{"formula": "HfTaC2", "sg": "R-3m, rhombohedral", "xc": "r2SCAN+SOC", "V/N [Å^3/atom]": 11.7}
{"formula": "Li3SbS4", "sg": "P-43m, cubic", "case": "-0.5% biaxial strain in the (001) plane", "xc": "r2SCAN+SOC", "V/N [Å^3/atom]": 21.6}
{"formula": "Sc7GaN8", "sg": "Cmmm, orthorhombic", "xc": "PBEsol", "V/N [Å^3/atom]": 11.0}
{"formula": "InGa3Al4N8", "sg": "P3m1, trigonal", "xc": "LDA", "V/N [Å^3/atom]": 11.3}
{"formula": "Ca4RuN4", "sg": "P-1, triclinic", "xc": "PET-OMat-S (machine-learned potential)", "V/N [Å^3/atom]": 15.5}
{"formula": "ScGa2", "sg": "P6/mmm, hexagonal", "xc": "MS0", "V/N [Å^3/atom]": 17.5, "experimental value": "ScGa2 (Imma): volume = 18.06 Å³/atom (diffraction)"}
{"formula": "ZrNbVW", "sg": "F-43m, cubic", "xc": "PBEsol", "V/N [Å^3/atom]": 16.7}
{"formula": "rutile-type IrO2", "case": "+2% uniaxial strain along [100]", "xc": "mBEEF", "V/N [Å^3/atom]": 10.6, "experimental value": "unstrained IrO2 (P42/mnm): volume = 10.68 Å³/atom (diffraction)"}
{"formula": "CaMg5As4", "sg": "P-3m1, trigonal", "xc": "MS1", "V/N [Å^3/atom]": 22.5}
{"formula": "Ni2AgSn", "sg": "P6_3/mmc, hexagonal", "xc": "LAK", "V/N [Å^3/atom]": 16.3}
{"formula": "YZrCu2Sn2", "sg": "P-6m2", "xc": "HSE06", "V/N [Å^3/atom]": 20.3}
{"formula": "Ti3Ta3C4N2", "sg": "P4mm, tetragonal", "xc": "PBEsol", "V/N [Å^3/atom]": 10.3}
{"formula": "In2C3N6", "sg": "R-3c, rhombohedral", "xc": "PET-MAD-S 1.6 (machine-learned potential)", "V/N [Å^3/atom]": 13.9}
{"formula": "SrMg5P4", "sg": "P-3m1", "xc": "r2SCAN", "V/N [Å^3/atom]": 21.3}
{"formula": "SnSiO4", "sg": "I-4, tetragonal", "case": "at 7.5 GPa", "xc": "PBEsol", "V/N [Å^3/atom]": 12.5}
{"formula": "MoRu", "sg": "P4/nmm, tetragonal", "xc": "LAK", "V/N [Å^3/atom]": 15.7}
{"formula": "MgPd2Cd3", "sg": "P6/mmm, hexagonal", "xc": "PET-OMat-S (machine-learned potential)", "V/N [Å^3/atom]": 21.0}
{"formula": "AuMnSb", "sg": "P4/nmm", "xc": "AM05", "remark": "not the ground state", "V/N [Å^3/atom]": 20.3, "experimental value": "AuMnSb (F-43m): volume = 21.58 Å³/atom (diffraction)"}
{"formula": "MgMoN2", "sg": "P6_3/mmc, hexagonal", "case": "+2% biaxial strain in the (0001) plane", "xc": "LDA", "V/N [Å^3/atom]": 9.7, "experimental value": "unstrained MgMoN2 (P63/mmc): volume = 9.68 Å³/atom (298 K, diffraction)"}
{"formula": "MgAgSe2O6", "sg": "C2/m", "xc": "HSE06", "V/N [Å^3/atom]": 15.0}
{"formula": "In4BP3Sb2", "sg": "Cm, monoclinic", "xc": "PBEsol", "V/N [Å^3/atom]": 25.2}
{"formula": "TaNb3V4Al4", "sg": "Pmm2", "case": "+1% biaxial strain in the (001) plane", "xc": "r2SCAN", "V/N [Å^3/atom]": 15.7}
{"formula": "Pd4Ni", "sg": "C2/m, monoclinic", "xc": "HSE06", "V/N [Å^3/atom]": 14.5}
{"formula": "As2GeO5", "sg": "Cmc2_1, orthorhombic", "xc": "MACE-MPA-0 (machine-learned potential)", "V/N [Å^3/atom]": 16.3}
{"formula": "BeAg2SiS4", "sg": "I-4, tetragonal", "xc": "PET-OMAD-S (machine-learned potential)", "V/N [Å^3/atom]": 18.6}
{"formula": "SrCu2O2", "sg": "I4_1/amd, tetragonal", "xc": "LDA+U", "V/N [Å^3/atom]": 13.6}
{"formula": "SnGe5N8", "sg": "F-43m", "case": "+1.6% biaxial strain in the (001) plane", "xc": "PBEsol", "V/N [Å^3/atom]": 10.7}
{"formula": "Ag2ZnO4", "sg": "I4_1/a, tetragonal", "xc": "r2SCAN", "V/N [Å^3/atom]": 11.6}
{"formula": "ZrPt3B", "sg": "Pm-3m, cubic", "xc": "rSCAN", "V/N [Å^3/atom]": 15.4}
{"formula": "InAl2As2Sb", "sg": "Cm, monoclinic", "xc": "LDA", "V/N [Å^3/atom]": 25.9}
{"formula": "CuZnScSe3", "sg": "Cm, monoclinic", "xc": "HISS", "V/N [Å^3/atom]": 24.0}
{"formula": "Al3PAs2", "sg": "I-4m2, tetragonal", "xc": "r2SCAN", "V/N [Å^3/atom]": 22.0}